Simulation summary

Tl$_{2}$Si$_{4}$O$_{9}$ in No. 176
functional: r²SCAN
volume: 12.5 Å^3/atom

Nb5Si3C in P63/mcm
functional: PBEsol, Reuss's bound at 300 K
B$_{R}$ (300 K, PBEsol): 207 GPa

RbNa3Hg2 in P6/mmm
functional: r²SCAN
E$_{form}$: -0.14 eV atom⁻¹

MgCl$_{2}$ in No. 166
functional: PBE
effective mass of electrons: 0.44 m₀

Li$_{2}$TbO$_{2}$ in No. 139
functional: r²SCAN
volume: 9.7 Å^3/atom

Ca2Rh3Sb in R-3m
functional: r²SCAN
magnetic moment per atom: 0.00 Bohr magnetons per atom

LaBr$_{3}$(ClO$_{2}$)$_{2}$ in No. 10
functional: r2SCAN+rVV10
calculated band gap: 0.42 eV

SrRuB in No. 129
functional: anisotropic Eliashberg theory in PBEsol
T$_{c}$ obtained by solving the anisotropic Eliashberg equations: 0.6 K

CaCd$_{2}$Ge$_{2}$ in No. 139
functional: r2SCAN, from the optical spectrum
Drude plasma energy ħω_p: 4.61 eV

LiAuF$_{4}$ in No. 12
functional: r²SCAN
volume: 13.0 Å^3/atom
observed: LiAuF4 (C2/c): volume = 12.22 Å³/atom (diffraction)

LiWO3(OH)·H2O in P21
functional: HSE06
calculated E$_{g}$^dir: 4.12 eV

CsPb2ClF4 in P4mm
functional: r2SCAN+rVV10
density: 6.40 g/cm^3
decomposition energy (negative if stable): 40 meV atom⁻¹
cohesive energy of the solid: 3.97 eV atom⁻¹

Li2HgO2 in I4/mmm
functional: r2SCAN+D4
calculated band gap: 1.33 eV

TlGeIBr$_{2}$ in No. 8
functional: HSE06
calculated band gap: 1.04 eV

Mg$_{2}$Pt$_{2}$Sn in No. 164
functional: r²SCAN
density: 9.68 g/cm^3
decomposition energy (negative if stable): 99 meV atom⁻¹
cohesive energy of the solid: 4.31 eV atom⁻¹
total DOS at the Fermi energy: 0.37 per eV per atom

YZrS$_{2}$ in No. 166
functional: r²SCAN
E$_{form}$: -1.91 eV atom⁻¹